Simulation summary

Compound & Space group & Case & Functional & Remark & Result & expt. \\
\hline
MnGa$_{2}$S$_{2}$Se$_{2}$ & C2 & Si$_\text{Ga}$ defect (site 1 of 2), 1 in every 10 substituted & HSE06 & - & calculated widest gap near the Fermi level 2.309 eV; net spin moment of the cell 24 μB; largest spin moment on one atom 4.446 μB & - \\
CsKPb$_{2}$Br$_{6}$ & Amm2 & - & LDA & - & calculated band gap 2.57 eV & - \\
LiLaGe$_{2}$ & Pnma & - & AM05 & - & density of states within about 0.4 eV of the Fermi level 0.294 states/eV per atom & - \\
MnPtNi2N & P4/mmm & V substituting for Mn, 1 in 8 & PBEsol & doubtful: it relaxed to a cell whose proportions differ from the given one's by over 8% & substitution energy -1.16 eV & - \\
MoInO$_{4}$ (010) & Cmmm & t$_{film}$ = 6.8 Å & r2SCAN & - & mean distance to the nearest neighbour 1.988 Å; distance between the film's outermost nuclei 6.088 Å; shortest distance between two atoms 1.926 Å & - \\
GaBiV$_{2}$O$_{8}$ & P$\bar{1}$ & - & WC & - & calculated band gap 1.93 eV & - \\
MgTiCuIn (110) & P4mm & t$_{film}$ = 10.7 Å & HSE06 & - & calculated band gap 0.00 eV & - \\
CaCuZnAl & R3m & - & HSE06 & - & density of states within about 0.2 eV of the Fermi level 0.340 states/eV per atom; mean Fermi velocity 7.948 10⁵ m/s & - \\
CsBH$_{4}$ (cesium tetrahydridoborate) & - & (001)-oriented slab, ca. 14 Å thick, in the ordered crystal's own setting, outermost H sites occupied by F & r2SCAN & - & electron affinity 1.21 eV & - \\
Y$_{2}$Pd$_{2}$Pt$_{4}$Si & C2/m & - & r2SCAN & doubtful: the cell and its end members may not have kept one structure & energy of mixing from Y2Pt6Si and Y2Pd6Si in the R-3m structure -18.53 meV/atom & - \\
SiAs$_{2}$ (silicon diarsenide) & - & atomically thin sheet & HISS & - & ionization energy 6.05 eV & - \\
La2O & P4/mmm & (110) surface, 7.7 Å film & BLYP & - & calculated band gap 0.00 eV & - \\
Mo2Si3C5 & Imm2 & (010) surface, 7.6 Å film & HSE12s & - & calculated band gap 0.00 eV & - \\
BaPb$_{4}$TeS$_{4}$ & Imm2 & - & PBEsol & - & volume 28.4 Å³ per atom & - \\
Fe3Ge & Pm-3m & - & r2SCAN & - & volume 12.3 Å³ per atom & Fe3Ge (P63/mmc): volume 12.21 Å³/atom (diffraction) \\
Cs2Mn3Se4 & Ibam & neutral Mn interstitial, 36-atom cell & PBEsol & not the ground state; doubtful: it relaxed to a cell whose proportions differ from the given one's by over 8% & net spin moment of the cell 63 μB; largest spin moment on one atom 4.318 μB & - \\
VMoO$_{5}$ (vanadyl molybdate) & Cm & N$_\text{O}$ defect (next to 1 Mo), 1 in every 20 substituted & PBEsol+DMFT & - & largest lasting moment of a d shell in the paramagnet 0.572 μB; largest instantaneous moment of a d shell 1.578 μB & - \\
YSc$_{2}$PtGa$_{3}$Ge$_{2}$ & Amm2 & - & r2SCAN & - & lattice constant a 4.108 Å; lattice constant b 12.01 Å; lattice constant c 6.667 Å; density 7.356 g/cm³; mean distance to the nearest neighbour 2.665 Å; shortest distance between two atoms 2.566 Å & - \\
Mg2Sc2Co & I4/mmm & - & PBEsol & - & lowest optical phonon at the zone centre (negative if imaginary) 114.7 cm⁻¹ & - \\
Sr$_{3}$In$_{4}$Ga$_{2}$ & C2/m & - & optB88-vdW & doubtful: it includes the strain energy of another functional's geometry & formation energy -0.46 eV per atom & - \\
La$_{2}$Zr$_{2}$O$_{5}$Te$_{2}$ (101) & I4/mmm & t$_{film}$ = 12.2 Å & r2SCAN & - & ionization energy 3.40 eV & - \\
BaGaAl (100) & P4/nmm & t$_{film}$ = 8.9 Å & N12-SX & doubtful: it includes the strain energy of another functional's geometry & surface energy 0.84 J/m² & - \\
Nb$_{3}$S$_{4}$ & P$\bar{3}$m1 & Zr$_\text{Nb}$ defect (site 1 of 2), 1 in every 12 substituted & rVV10 & - & substitution energy -1.36 eV & - \\
ZrIn2Ga & I4/mmm & neutral Zr-on-In antisite, 36-atom cell, from the pure elements & r2SCAN & - & formation energy 0.75 eV & - \\